MgZnSe2 (P-4m2) was studied in PBEsol, where its density equals 4.241 g/cc, its ⟨dNN⟩ equals 2.483 Å, its mean interatomic distance between zinc and its 4 nearest neighbouring atoms equals 2.459 Å and its mean interatomic distance between magnesium and its 4 nearest neighbouring atoms equals 2.555 Å.
Within PBEsol, ZrSnO4 (I4_1/amd) is found to have a density of 5.784 g/cc, a ⟨dNN⟩ of 1.972 Å, a cell parameter a of 6.795 Å, a c of 6.814 Å and an average distance from the Sn site to its 4 nearest neighbors of 1.943 Å.
Within PBEsol, TiTaCu2 (P4/mmm) is found to have a density of 10.40 g/cc, a ⟨dNN⟩ of 2.608 Å, a cell parameter a of 2.996 Å, a c of 6.333 Å and an average distance from the Cu site to its 14 nearest neighbors of 2.821 Å.
Ni3Pd (P6_3/mmc) was studied in PBEsol, where its density equals 10.16 g/cc, its ⟨dNN⟩ equals 2.481 Å, its cell parameter a equals 5.078 Å, its c equals 4.137 Å and its average distance from the Pd site to its 12 nearest neighbors equals 2.550 Å.
When TiGa3 (I4/mmm) is measured, a = 3.789, c = 8.734 Å (D022). Within PBEsol, D022-TiGa3 (I4/mmm) is found to have a density of 7.018 g/cc, a ⟨dNN⟩ of 2.649 Å, a cell parameter a of 3.746 Å, a c of 8.670 Å and an average distance from the Ga site to its 12 nearest neighbors of 2.793 Å.
As measured, LaRu2P2 (I4/mmm) has a = 4.025, c = 10.662 Å (ThCr2Si2-type tetragonal, powder X-ray diffraction). Within PBEsol, LaRu2P2 (I4/mmm) is found to have a density of 7.844 g/cc, a ⟨dNN⟩ of 2.495 Å, a cell parameter a of 4.014 Å, a c of 10.59 Å and an average distance from the P site to its 4 nearest neighbors of 2.317 Å.
Within PBEsol, ordered Sn0.5Si0.5O2 (Cmmm) is found to have a density of 5.871 g/cc, a ⟨dNN⟩ of 1.838 Å, a cell parameter a of 6.273 Å, a unit cell dimension b of 6.435 Å, a c of 2.954 Å and an average distance from the Si site to its 6 nearest neighbors of 1.830 Å.
Within PBEsol, ordered Cd0.5Hg0.5Te (P-4m2) is found to have a density of 6.850 g/cc, a ⟨dNN⟩ of 2.815 Å, a mean interatomic distance between cadmium and its 4 nearest neighbouring atoms of 2.813 Å and a mean interatomic distance between mercury and its 4 nearest neighbouring atoms of 2.822 Å.
TiVSiGe (Cmm2) was studied in r2SCAN, where its density equals 5.783 g/cc, its ⟨dNN⟩ equals 2.508 Å, its cell parameter a equals 3.511 Å, its unit cell dimension b equals 4.394 Å, its c equals 7.426 Å and its average distance from the V site to its 12 nearest neighbors equals 2.720 Å.
Within PBEsol, TaTiC2 (P-4m2) is found to have a density of 7.886 g/cc, a ⟨dNN⟩ of 2.050 Å, a cell parameter a of 3.355 Å, a c of 4.729 Å and an average distance from the Ti site to its 4 nearest neighbors of 2.048 Å.
Experimentally, LiMgN (F-43m) has a = 4.97 Å (filled zincblende). Experimentally, LiMgN (antifluorite type) has a density of 2.41 g/cm³. Within PBEsol, LiMgN (lithium magnesium nitride) (F-43m) is found to have a density of 2.456 g/cc, a ⟨dNN⟩ of 2.150 Å, a cell parameter a of 4.965 Å and an average distance from the N site to its 8 nearest neighbors of 2.150 Å.
InGa2AlP4 (I-42m) was studied in PBEsol, where its density equals 3.929 g/cc, its ⟨dNN⟩ equals 2.383 Å, its cell parameter a equals 5.548 Å, its c equals 11.13 Å and its average distance from the P site to its 4 nearest neighbors equals 2.406 Å.
Within PBEsol, TiNbMo2 (P2/m) is found to have a density of 8.710 g/cc, a ⟨dNN⟩ of 2.703 Å, a cell parameter a of 2.794 Å, a unit cell dimension b of 4.380 Å, a c of 5.254 Å and a cell angle beta (conventional cell) of 99.40 degrees.
Within PBEsol, Ba2SrHg3 (P-3m1) is found to have a density of 8.131 g/cc, a ⟨dNN⟩ of 3.450 Å, a cell parameter a of 5.712 Å, a c of 6.968 Å, a mean interatomic distance between strontium and its 8 nearest neighbouring atoms of 3.483 Å and a mean interatomic distance between barium and its 8 nearest neighbouring atoms of 3.498 Å.
GaAlSb2 (P3m1) was studied in PBEsol, where its density equals 4.878 g/cc, its ⟨dNN⟩ equals 2.656 Å, its cell parameter a equals 4.330 Å, its c equals 7.133 Å and its average distance from the Sb site to its 4 nearest neighbors equals 2.659 Å.
Experimentally, RbO2 (I4/mmm) has a = 4.215, c = 7.004 Å (293 K, X-ray powder diffraction). Experimentally, RbO2 (tetragonal, I4/mmm) has a density of 3 g/cm³ (298 K). RbO2 (rubidium superoxide) (I4/mmm) was studied in PBEsol, where its density equals 3.455 g/cc, its cell parameter a equals 4.072 Å and its average distance from the Rb site to its 10 nearest neighbors equals 2.912 Å.